DFT results

Within DFT (PBEsol), PdO [F-43m] is found to have a volume of 13.8 Å³ per atom. In the lab, PdO (P42/mmc) shows a volume of 12.23 Å³/atom (diffraction).
Within DFT (PBE), rhombohedral Ba<sub>2</sub>OTe [R-3m, no. 166] ((11-20) in-plane biaxial strain of +0.75%) (remark: without LO-TO splitting) is found to have a highest zone-center phonon of 212 cm⁻¹.
Within DFT (PBE), an atomically thin sheet of copper monoselenide (CuSe) (lattice fixed to that of FeSe) is found to have a density of states within about 0.2 eV of the Fermi level of 0.626 states/eV per atom.
Within MACE-MPA-0 (machine-learned potential), tetragonal CoPd<sub>2</sub>Ni [P4/mmm, no. 123] ((110) in-plane biaxial strain of +1.5%) is found to have an energy relative to the unstrained cell of 5.766 meV/atom and a mean in-plane stress, positive in tension of 4.471 GPa.
monoclinic zirconium(IV) chloride (ZrCl<sub>4</sub>) [P2/c, no. 13] was studied in PET-MAD-S 1.6+D3(BJ) (machine-learned potential), where its volume equals 27.4 Å³ per atom. Measurements on it find a volume of 27.82 Å³/atom (diffraction).
monoclinic Y<sub>6</sub>InAlN<sub>8</sub> [C2/m, no. 12] (+0.75% uniaxial strain parallel to [100]) was studied in HSE06+D3(BJ)-ATM, where its computed band gap equals 1.68 eV.
GeSi11 [Pmm2] (+3% uniaxial strain along [010]) was studied in DFT-LDA, where its volume equals 20.3 Å³ per atom.
Within DFT (PBEsol), ZrPt3Si3Ge [Pm] (+1% biaxial strain in the (001) plane) is found to have a computed band gap of 0.00 eV.
rhombohedral Zr<sub>2</sub>FeCu<sub>3</sub> [R-3m, no. 166] was studied in EAM (force field), where its shear modulus (Hill average) equals 65.81 GPa, its Young's modulus (Hill average) equals 171.8 GPa, its elastic constant C11 equals 259.3 GPa, its elastic constant C12 equals 107.2 GPa, its elastic constant C13 equals 89.52 GPa and its elastic constant C33 equals 238.3 GPa.
orthorhombic ordered Ge<sub>0.375</sub>Si<sub>0.625</sub> [Amm2, no. 38] ((100) in-plane biaxial strain of +2%) was studied in WC, where its lowest optical phonon at the zone centre (negative if imaginary) equals 76.96 cm⁻¹.
trigonal MgCdSTe [P3m1, no. 156] was studied in PET-OMAD-S (machine-learned potential) (remark: without LO-TO splitting), where its highest zone-center phonon equals 341 cm⁻¹.
Within DFT (PBEsol), a sheet of SnGeBi4Te8 (remark: doubtful: the gap is so narrow that the bands may be inverted) is found to have a hole mass (harmonic mean over directions) of 0.332 m_e.
orthorhombic Hf<sub>2</sub>SiN<sub>4</sub> [Imma, no. 74] was studied in PBE0@PBE, where its computed smallest direct gap equals 3.264 eV.
orthorhombic InAl<sub>2</sub>PAs<sub>2</sub> [Imm2, no. 44] was studied in PET-MAD-S 1.6 (machine-learned potential), where its volume equals 23.8 Å³ per atom.
Within HSE06 hybrid DFT, tetragonal Ba<sub>2</sub>ZrTiO<sub>6</sub> [P4mm, no. 99] is found to have a computed band gap of 3.26 eV. Measurements on Ba2ZrTiO6 (alloy, Pm-3m) find a band gap of 3.3 eV (diffuse reflectance).
rhombohedral NiCu<sub>6</sub>Al [R-3m, no. 166] was studied in DFT-LDA, where its density of states within about 0.2 eV of the Fermi level equals 0.400 states/eV per atom.
Co3Pd [Pmmm] was studied in MACE-MPA-0 (machine-learned potential), where its volume equals 12.2 Å³ per atom.
Within DFT (PBE), WSSe [P-6m2] (remark: doubtful: it includes the strain energy of another functional's geometry) is found to have a formation energy of -0.68 eV per atom.
orthorhombic ordered NiGe<sub>0.5</sub>Si<sub>0.5</sub> [Pmn2<sub>1</sub>, no. 31] ((001) in-plane biaxial strain of +2%) was studied in DFT-LDA, where its density of states within about 0.2 eV of the Fermi level equals 0.268 states/eV per atom.
Within DFT (PBE), TbCo₄B [P6/mmm] is found to have a formation energy of -0.30 eV per atom.
Within GFN1-xTB (tight binding), ScGa3N4 [P-6m2] (at 6 GPa) (remark: doubtful: it relaxed to a cell whose proportions differ from the given one's by over 8%) is found to have a volume of 11.1 Å³ per atom.
HgZnSTe [P3m1] was studied in MACE-MPA-0 (machine-learned potential), where its lowest optical phonon at the zone centre (negative if imaginary) equals 30.74 cm⁻¹.
Within PET-OMat-S (machine-learned potential), orthorhombic PdNiGeSi [Pmn2<sub>1</sub>, no. 31] is found to have a volume of 14.4 Å³ per atom.
Within r2SCAN meta-GGA, orthorhombic Zr<sub>3</sub>MoN<sub>4</sub> [Cmmm, no. 65] (at 3 GPa) is found to have a computed band gap of 0.00 eV.
Within DFT (PBE), MgZn2O3 [P63mc] (+3% biaxial strain in the (10-10) plane) (remark: doubtful: the differences between the cells may be largely numerical noise or rounding) is found to have an electron effective mass of 0.21 electron masses.
tellurium-I ((0001) in-plane biaxial strain of +1%) was studied in PBE+D4 (remark: without LO-TO splitting), where its highest zone-center phonon equals 137 cm⁻¹. Experimentally, unstrained Te (P3221) has a highest zone-centre phonon of 142 cm⁻¹ (Raman).
Within DFT (PBEsol), CoAg2Al [P3m1] is found to have a formation energy of 0.04 eV per atom.
θ-tantalum mononitride ((0001) in-plane biaxial strain of -1.2%) was studied in MACE-MPA-0 (machine-learned potential), where its lowest optical phonon at the zone centre (negative if imaginary) equals 426.9 cm⁻¹.
orthorhombic Fe<sub>2</sub>MnPt<sub>3</sub>Ni<sub>2</sub> [Cmmm, no. 65] was studied in SevenNet-0 (machine-learned potential) (remark: without LO-TO splitting), where its highest zone-center phonon equals 219 cm⁻¹.
Within rev-vdW-DF2, wurtzite GaAs [P63mc] is found to have a computed band gap of 0.24 eV. When GaAs (zincblende, F-43m) is measured, the band gap is 1.42 eV (298 K).
Within DFT (PBEsol), tetragonal LaGaCuS<sub>4</sub> [I4mm, no. 107] (at 15 GPa) is found to have a volume of 16.4 Å³ per atom.
Within r2SCAN meta-GGA, cristobalite-type boron orthophosphate (remark: doubtful) is found to have a hole mass (harmonic mean over directions) of 3.645 m_e.